{"formula": "BeSnAs2", "sg": "Pna21", "xc": "DFT (r2SCAN)", "crystal density [g/cm^3]": 5.19, "energy above the convex hull of competing phases [meV per atom]": 9, "atomisation energy per atom [eV atom⁻¹]": 3.44}
{"formula": "orthorhombic B1 Bi1 Hf5 O24 Si5(100) surface", "sg": "Imm2", "xc": "r²SCAN+rVV10", "ionisation potential from a semi-local functional [eV]": 7.81, "E_vac − E_CBM (semilocal DFT) [eV]": 6.38}
{"formula": "Mg9Hg8Br18", "sg": "P-31m", "xc": "DFT (r2SCAN)", "formation energy [eV atom⁻¹]": -1.3}
{"formula": "Y7Cu16TaO32", "sg": "P2", "xc": "r²SCAN+U", "remark": "the magnetic order is undecided", "site magnetic moment (max.) [μ_B]": 0.61, "saturation magnetisation μ_0M_s [T]": 0.19, "Fermi-level spin polarization magnitude [%]": 100, "energy change from FM to the most stable non-FM ordering [meV per magnetic atom]": 0.0}
{"formula": "triclinic Bi1 F8 In1", "sg": "P-1", "xc": "HSE06+D3", "theoretical E_g (direct) [eV]": 3.81, "theoretical SOC-corrected band gap [eV]": 3.73, "crystal density [g/cm^3]": 4.97, "energy above the convex hull of competing phases [meV per atom]": 20}
{"formula": "cubic barium digermanide", "sg": "P4332", "xc": "DFT-PBEsol", "net magnetization [μB/atom]": 0.0}
{"formula": "monoclinic Rb1 Te14 Y5", "sg": "P21/m", "xc": "r²SCAN+rVV10", "mean atomic volume [A^3/atom]": 32}
{"formula": "hexagonal La1 Mg1 Pd1(20-21) surface", "sg": "P-62m", "xc": "DFT (r2SCAN)", "surface energy per unit area [J/m²]": 1.0}
{"formula": "hexagonal molybdic anhydride(21-30) surface", "sg": "P63/m", "xc": "r²SCAN+U+rVV10", "surface energy per unit area [J/m²]": 0.5}
{"formula": "tetragonal Al1 Be1 Ge1 N3", "sg": "P-421m", "xc": "HSEsol", "theoretical E_g (direct) [eV]": 3.99, "theoretical SOC-corrected band gap [eV]": 3.97, "crystal density [g/cm^3]": 4.41, "energy above the convex hull of competing phases [meV per atom]": 55}
{"formula": "rhombohedral As7 Hg6 Mo1 P7", "sg": "R3", "xc": "r²SCAN+rVV10", "formation energy [eV atom⁻¹]": 0.2}
{"formula": "trigonal Ca1 La1 Li4 Sb1 Se1 Te2", "sg": "P3m1", "xc": "G0W0 with spin-orbit coupling", "theoretical bandgap [eV]": 1.5}
{"formula": "rock-salt ScN", "sg": "Fm-3m", "xc": "r²SCAN+rVV10", "mean atomic volume [A^3/atom]": 11, "measured": "volume 11.46 Å³/atom (diffraction)"}
{"formula": "hexagonal boron monophosphide", "sg": "P63mc", "xc": "DFT (r2SCAN)", "formation energy [eV atom⁻¹]": -0.5, "measured": "BP (F-43m): formation enthalpy -115 kJ/mol (give or take 0.024, from β-rhombohedral boron and white phosphorus, at 298 K, by fluorine combustion calorimetry)"}
{"formula": "rhombohedral Ir1 N8 Ni3 Se8 Zr8(01-15) surface", "sg": "R-3m", "xc": "DFT (r2SCAN)", "surface energy per unit area [J/m²]": 0.9}
{"formula": "rhombohedral Cr4 Li1 N5(10-17) surface", "sg": "R-3m", "xc": "DFT (r2SCAN)", "surface energy per unit area [J/m²]": 1.5}
{"formula": "rhombohedral diyttrium tritelluride", "sg": "R-3m", "xc": "HSE06+D3", "theoretical bandgap [eV]": 1.2}
{"formula": "cubic Be1 Cs1 O4 V1", "sg": "F-43m", "xc": "DFT (r2SCAN)", "rigidity modulus [GPa]": 47, "modulus of elasticity in tension [GPa]": 122}
{"formula": "normal spinel magnesium orthostannate", "xc": "hybrid DFT (HSE06)", "mean atomic volume [A^3/atom]": 11}
{"formula": "tetragonal Hg1 K1 Pb5 Rh2", "sg": "I4/mcm", "xc": "DFT (r2SCAN)", "mean atomic volume [A^3/atom]": 28}
{"formula": "monoclinic Ge1 Mo4 O16 Sn3", "sg": "Pm", "xc": "DFT (r2SCAN)", "net magnetization [μB/atom]": 0.0}
{"formula": "rhombohedral Cl1 Ga1 Ni1 S2", "sg": "R3m", "xc": "r²SCAN+rVV10", "remark": "the magnetic order is undecided", "site magnetic moment (max.) [μ_B]": 1.50, "saturation magnetisation μ_0M_s [T]": 0.00, "energy change from FM to the most stable non-FM ordering [meV per magnetic atom]": 0.0}
{"formula": "monoclinic Hf5 N9 Sr4", "sg": "P21/m", "xc": "DFT (r2SCAN)", "crystal density [g/cm^3]": 9.00, "energy above the convex hull of competing phases [meV per atom]": 28, "atomisation energy per atom [eV atom⁻¹]": 6.18, "density of states at the Fermi level [per eV per atom]": 0.11}
{"formula": "orthorhombic Ba4 Sb2 Te1", "sg": "Pnma", "xc": "r²SCAN+rVV10", "formation energy [eV atom⁻¹]": -1.5}